nickel(II) niobate (NiNb$_{2}$O$_{6}$) in P4$_{2}$/mnm
functional: G0W0 from r2SCAN
smallest same-spin direct gap from G0W0 on top of r²SCAN: 2.92 eV
spin splitting of the conduction band edge (r2SCAN+G0W0): 0.00 eV
G0W0 quasiparticle band gap (r2SCAN starting point): 2.91 eV
spin splitting ΔE$_{VBM}$ (G₀W₀/r²SCAN): 0.00 eV
lab value: NiNb2O6 (columbite-type orthorhombic, Pbcn): band gap = 2.2 eV

Sr2FeTaO6 in P21/c
functional: G0W0 from r2SCAN
smallest same-spin direct gap from G0W0 on top of r²SCAN: 3.26 eV
spin splitting of the conduction band edge (r2SCAN+G0W0): 0.00 eV
G0W0 quasiparticle band gap (r2SCAN starting point): 3.24 eV
spin splitting ΔE$_{VBM}$ (G₀W₀/r²SCAN): 0.00 eV
lab value: Sr2FeTaO6 (alloy, Pnma): band gap = 2.08 eV (nanostructure, diffuse reflectance)